Simulation summary

Calculations on manganese(II) chloride (MnCl2) (P-3m1) (on the lattice of TiCl2) with HSEsol yield a net magnetization of 1.67 μB per atom.
With r2SCAN+rVV10, we obtain for PtReS3Se (P3m1) a net magnetization of 0.15 μB per atom.
With LAK, we obtain for VRu2TaO8 (Cmm2) (on the lattice of VNb2TaO8) a net magnetization of 0.17 μB per atom.
Calculations on NiAs-type manganese selenide (P63/mmc) (-2% biaxial strain in the (0001) plane) with PBE yield a net magnetization of 0.00 μB per atom.
Calculations on MnBi2Te4 (R-3m) (-4.5% uniaxial strain along [11-20], other dimensions held) with LDA yield a net magnetization of 0.71 μB per atom.
With BLYP, we obtain for FeCoPdAu (Pmmm) (on the lattice of FeCoPdNi) a net magnetization of 1.17 μB per atom.
With SCAN, we obtain for La3Ti2AlO9 (P-3m1) a net magnetization of 0.13 μB per atom.
Calculations on cobalt metastannate (CoSnO3) (R-3) with PBE yield a net magnetization of 0.00 μB per atom.
In experiments on unstrained EuS (Fm-3m), the saturation moment per atom is 3.42 μB. With TPSS, we obtain for rock-salt EuS (Fm-3m) (-0.8% uniaxial strain along [111]) a net magnetization of 3.47 μB per atom.
Calculations on La2Mn2O3Se2 (I4/mmm) (spins ferromagnetic) with PBEsol yield a net magnetization of 1.07 μB per atom.
Calculations on Ta3MnGa2C (Fd-3m) with PBE yield a net magnetization of 0.27 μB per atom.
In the lab, MnPtGa (P63/mmc) shows a saturation moment per atom of 0.8767 μB (Ni2In type, powder, 4 K, VSM magnetometry). With TPSS, we obtain for MnPtGa (P63/mmc) a net magnetization of 1.13 μB per atom.